Computed values

MS2 predicts that ε-FeSi has an atomic volume of 10.6 Å^3/atom.
BEEF-vdW predicts that chalcopyrite CuAlTe2 has an atomic volume of 28.7 Å^3/atom.
HSEsol gives monoclinic GdCd4O(BO3)3 in No. 8 an atomic volume of 11.7 Å^3/atom. Experimentally, GdCd4O(BO3)3 (Cm) has a volume of 12.04 Å³/atom (293 K, diffraction).
DFT-PBE predicts that orthorhombic In4Se3 in No. 58 has an atomic volume of 29.4 Å^3/atom.
vdW-DF-cx gives hexagonal La5Ge3 in No. 193 an atomic volume of 29.2 Å^3/atom.
optB86b-vdW predicts that orthorhombic YCu2 in No. 74 has an atomic volume of 17.6 Å^3/atom. Measurements on it find a volume of 18.07 Å³/atom (diffraction).
vdW-DF-cx gives lawrencite (FeCl2) an atomic volume of 20.1 Å^3/atom. When FeCl2 (R-3m) is measured, the volume is 21.91 Å³/atom (diffraction).
DFT-HSE06 gives L12-ordered CrPt3 an atomic volume of 14.9 Å^3/atom. As measured, it has a volume of 14.52 Å³/atom (diffraction).
rev-vdW-DF2 predicts that A15 Cr3Ga in Pm-3n has an atomic volume of 11.9 Å^3/atom. In experiments on Cr3Ga (Pm-3n), the volume is 12.58 Å³/atom (diffraction).
RPBE predicts that Cs2SnI6 in Fm-3m has an atomic volume of 57.2 Å^3/atom. Experimentally, Cs2SnI6 (Fm-3m) has a volume of 43.67 Å³/atom (293 K, diffraction).
DFT-r2SCAN predicts that CoCO3 in R-3c has an atomic volume of 9.2 Å^3/atom. When CoCO3 (R-3c) is measured, the volume is 9.39 Å³/atom (diffraction).
r2SCAN+rVV10 predicts that monoclinic SbTeI in No. 12 has an atomic volume of 35.7 Å^3/atom. Experimentally, it has a volume of 34.63 Å³/atom (diffraction).
r2SCAN+D3 predicts that rhombohedral LiNbO3 in No. 161 has an atomic volume of 10.4 Å^3/atom. In experiments on it, the volume is 10.63 Å³/atom (293 K, diffraction).
DFT-r2SCAN predicts that stage-1 RbC8 has an atomic volume of 13.3 Å^3/atom.
vdW-DF-cx predicts that hcp Cd in P63/mmc has an atomic volume of 21.1 Å^3/atom. As measured, Cd (P63/mmc) has a volume of 21.59 Å³/atom (diffraction).
SCAN gives fluorite ThO2 an atomic volume of 14.6 Å^3/atom. When it is measured, the volume is 14.57 Å³/atom (diffraction).
LAK gives CePO4 in P21/c an atomic volume of 12.8 Å^3/atom. Experimentally, CePO4 (P21/c) has a volume of 12.48 Å³/atom (diffraction).
AM05 predicts that zinc blende HgSe in No. 216 has an atomic volume of 29.2 Å^3/atom. Experiment gives it a volume of 28.15 Å³/atom (diffraction).
DFT-r2SCAN predicts that Na2MnGe2Se6 in I4/mcm has an atomic volume of 26.9 Å^3/atom. Experimentally, it has a volume of 26.19 Å³/atom (153 K, diffraction).
DFT-PBE predicts that tetragonal Ca12Al14O33 in No. 82 has an atomic volume of 14.9 Å^3/atom.
B3LYP gives cubic SiB6 an atomic volume of 10.1 Å^3/atom. When it is measured, the volume is 10.06 Å³/atom (diffraction).
rev-vdW-DF2 gives orthorhombic CsCeCdSe3 in No. 63 an atomic volume of 32.8 Å^3/atom. In the lab, CsCeCdSe3 (Cmcm) shows a volume of 32.91 Å³/atom (153 K, diffraction).
r2SCAN+D3 gives trigonal Mg4Nb2O9 in No. 165 an atomic volume of 10.6 Å^3/atom. Experiment gives it a volume of 10.79 Å³/atom (diffraction).
HSE06+D3 predicts that hcp Re has an atomic volume of 14.2 Å^3/atom. Experiment gives it a volume of 14.71 Å³/atom (diffraction).
DFT (LDA) predicts that tetragonal BaNd2ZnO5 in No. 140 has an atomic volume of 14.0 Å^3/atom. Experimentally, it has a volume of 14.72 Å³/atom (diffraction).
DFT-HSE06 predicts that B11 ZrAg has an atomic volume of 20.1 Å^3/atom. Measurements on ZrAg (P4/nmm) find a volume of 19.85 Å³/atom (diffraction).
HSEsol predicts that orthorhombic YF3 in Pnma has an atomic volume of 11.7 Å^3/atom. Experimentally, it has a volume of 11.96 Å³/atom (diffraction).
r2SCANh gives B2 GdRh an atomic volume of 20.6 Å^3/atom. Experimentally, it has a volume of 20.27 Å³/atom (diffraction).
DFT-r2SCAN predicts that YbAl2 in Fd-3m has an atomic volume of 19.9 Å^3/atom.
r2SCANh predicts that hexagonal Er in No. 194 has an atomic volume of 31.5 Å^3/atom. Measurements on it find a volume of 30.64 Å³/atom (diffraction).
DFT-PBEsol gives Tl3CuNb2Se12 in P21/c an atomic volume of 25.8 Å^3/atom. In the lab, Tl3CuNb2Se12 (P21/c) shows a volume of 26.09 Å³/atom (175 K, diffraction).
DFT-PBE predicts that trigonal BaCu2GeS4 in No. 152 has an atomic volume of 22.1 Å^3/atom. As measured, BaCu2GeS4 (P31) has a volume of 21.65 Å³/atom (diffraction).